Computed values

crystal  space group  system  theory  result  lab value
Co3CuRu  R3m  -  PBEsol  lattice parameter along the a axis 2.534 Å; lattice constant c 30.62 Å; mass density 9.990 g cm⁻³; mean nearest-neighbour (NN) spacing 2.463 Å  -
CrCuTe2  R-3m  at 8 GPa  PBEsol  lattice parameter along the a axis 3.475 Å; lattice constant c 23.88 Å; mass density 7.396 g cm⁻³; mean nearest-neighbour (NN) spacing 2.429 Å; shortest Cu–neighbor distance in the first coordination shell 2.385 Å; maximum first-shell bond length around copper 2.385 Å  -
Cd4S5Zn  I-4m2  -  r2SCAN  lattice parameter along the a axis 4.072 Å; lattice constant c 29.16 Å; mass density 4.639 g cm⁻³; mean nearest-neighbour (NN) spacing 2.489 Å; shortest S–neighbor distance in the first coordination shell 2.374 Å; maximum first-shell bond length around sulfur 2.541 Å  -
AlGa4NP4  R3m  -4.5% biaxial strain in the (0001) plane  HSE06  lattice parameter along the a axis 3.554 Å; lattice constant c 46.83 Å; mass density 4.317 g cm⁻³; mean nearest-neighbour (NN) spacing 2.186 Å; shortest P–neighbor distance in the first coordination shell 2.258 Å; maximum first-shell bond length around phosphorus 2.350 Å  -
Al3Ga3N4P2  P3m1  -  r2SCAN  lattice parameter along the a axis 3.352 Å; lattice constant c 16.71 Å; mass density 4.166 g cm⁻³; mean nearest-neighbour (NN) spacing 2.006 Å; shortest Ga–neighbor distance in the first coordination shell 1.976 Å; maximum first-shell bond length around gallium 2.209 Å  -
Mn4P3  C2/m  at 6 GPa  r2SCAN  lattice parameter along the a axis 12.72 Å; unit-cell edge length b 3.166 Å; lattice constant c 8.574 Å; mass density 6.113 g cm⁻³; mean nearest-neighbour (NN) spacing 2.260 Å; shortest Mn–neighbor distance in the first coordination shell 2.215 Å  -
C6H4S4  P-1  at 1.5 GPa  r²SCAN+D3(BJ)  lattice parameter along the a axis 7.493 Å; unit-cell edge length b 8.153 Å; lattice constant c 12.35 Å; mass density 1.881 g cm⁻³; mean nearest-neighbour (NN) spacing 1.305 Å; shortest C–neighbor distance in the first coordination shell 1.078 Å  C6H4S4 (P-1): a = 8.31, b = 12.78, c = 7.958 Å (100 K, X-ray diffraction, on the paper's own axes)
O5PdRaSr2  Immm  -  r2SCAN  lattice parameter along the a axis 3.989 Å; unit-cell edge length b 6.031 Å; lattice constant c 11.72 Å; mass density 6.921 g cm⁻³; mean nearest-neighbour (NN) spacing 2.238 Å; shortest Ra–neighbor distance in the first coordination shell 2.980 Å  -
Be2NaP3Zn2  C2/m  R-3m order with 67% unlike pairs  HSE06  lattice parameter along the a axis 6.781 Å; unit-cell edge length b 3.914 Å; lattice constant c 10.37 Å; mass density 3.272 g cm⁻³; mean nearest-neighbour (NN) spacing 2.325 Å  -
Fe2Mn3Pt2Ni  Pmm2  -  PBEsol  lattice parameter along the a axis 2.888 Å; unit-cell edge length b 5.703 Å; lattice constant c 5.953 Å; mass density 12.29 g cm⁻³; mean nearest-neighbour (NN) spacing 2.458 Å; shortest Pt–neighbor distance in the first coordination shell 2.594 Å  -
Al5BNP3As2  Pm  -1% biaxial strain in the (100) plane  HSE06  lattice parameter along the a axis 6.482 Å; unit-cell edge length b 3.626 Å; lattice constant c 8.863 Å; mass density 3.209 g cm⁻³; mean nearest-neighbour (NN) spacing 2.111 Å; shortest N–neighbor distance in the first coordination shell 1.556 Å  -
FeNi2Pt3  P-1  C2/m order  r2SCAN  lattice parameter along the a axis 2.696 Å; unit-cell edge length b 5.318 Å; lattice constant c 5.958 Å; mass density 15.58 g cm⁻³; mean nearest-neighbour (NN) spacing 2.582 Å  -
Cu2MnS4Sb  Fmm2  spins parallel  PBEsol  lattice parameter along the a axis 7.748 Å; unit-cell edge length b 7.748 Å; lattice constant c 10.59 Å; mass density 4.516 g cm⁻³; mean nearest-neighbour (NN) spacing 2.315 Å  -
Al2CdO6Sn  P-3m1  -2% biaxial strain in the (0001) plane  r²SCAN+D3(BJ)  lattice parameter along the a axis 3.093 Å; lattice constant c 13.89 Å; mass density 5.500 g cm⁻³; mean nearest-neighbour (NN) spacing 1.893 Å; shortest Al–neighbor distance in the first coordination shell 1.691 Å; maximum first-shell bond length around aluminum 1.860 Å  -
AgAl5Ni2  P2  -  r2SCAN  lattice parameter along the a axis 4.642 Å; unit-cell edge length b 5.289 Å; lattice constant c 4.732 Å; mass density 5.363 g cm⁻³; mean nearest-neighbour (NN) spacing 2.578 Å; conventional unit cell angle β 106.3 °  -
C12H12N2Te2  P-1  at 1 GPa  r²SCAN+D3(BJ)  lattice parameter along the a axis 6.554 Å; unit-cell edge length b 7.273 Å; lattice constant c 7.495 Å; mass density 2.484 g cm⁻³; mean nearest-neighbour (NN) spacing 1.216 Å; shortest C–neighbor distance in the first coordination shell 1.080 Å  -
AsRuSe  P2_1  -  r2SCAN  lattice parameter along the a axis 6.121 Å; unit-cell edge length b 6.090 Å; lattice constant c 6.201 Å; mass density 7.958 g cm⁻³; mean nearest-neighbour (NN) spacing 2.433 Å; conventional unit cell angle β 113.0 °  AsRuSe (arsenopyrite type, P21/c): density = 8.11 g/cm³ (298 K, X-ray density)
AgY2  P-62m  at 2 GPa  r2SCAN  lattice parameter along the a axis 7.503 Å; lattice constant c 4.923 Å; mass density 5.931 g cm⁻³; mean nearest-neighbour (NN) spacing 2.912 Å; shortest Y–neighbor distance in the first coordination shell 2.804 Å; maximum first-shell bond length around yttrium 3.945 Å  -
As2NNi2Sr2  C2/m  +2% uniaxial strain along [001]  r2SCAN  lattice parameter along the a axis 11.61 Å; unit-cell edge length b 3.958 Å; lattice constant c 7.192 Å; mass density 5.673 g cm⁻³; mean nearest-neighbour (NN) spacing 2.210 Å; shortest As–neighbor distance in the first coordination shell 2.357 Å  -
Hf2N4TiZr  C2/m  -  r2SCAN  lattice parameter along the a axis 10.49 Å; unit-cell edge length b 3.170 Å; lattice constant c 5.489 Å; mass density 10.20 g cm⁻³; mean nearest-neighbour (NN) spacing 2.205 Å; conventional unit cell angle β 99.95 °  -
Ge5Si3  R3m  +3% biaxial strain in the (0001) plane  HSE06  lattice parameter along the a axis 4.066 Å; lattice constant c 38.28 Å; mass density 4.067 g cm⁻³; mean nearest-neighbour (NN) spacing 2.423 Å; shortest Ge–neighbor distance in the first coordination shell 2.408 Å; maximum first-shell bond length around germanium 2.481 Å  -
Ge4NbTa2Ti3  Amm2  -2% biaxial strain in the (001) plane  r2SCAN  lattice parameter along the a axis 3.427 Å; unit-cell edge length b 9.394 Å; lattice constant c 9.794 Å; mass density 9.363 g cm⁻³; mean nearest-neighbour (NN) spacing 2.555 Å; shortest Nb–neighbor distance in the first coordination shell 2.620 Å  -
Cu2Se2SnTe  Imm2  -  r2SCAN  lattice parameter along the a axis 4.164 Å; unit-cell edge length b 12.31 Å; lattice constant c 5.842 Å; mass density 5.892 g cm⁻³; mean nearest-neighbour (NN) spacing 2.470 Å  -
BaO12Sr3Zr4  P-42m  +0.5% biaxial strain in the (001) plane  r2SCAN  lattice parameter along the a axis 5.848 Å; lattice constant c 8.364 Å; mass density 5.556 g cm⁻³; mean nearest-neighbour (NN) spacing 2.211 Å; shortest Zr–neighbor distance in the first coordination shell 2.075 Å; maximum first-shell bond length around zirconium 2.109 Å  -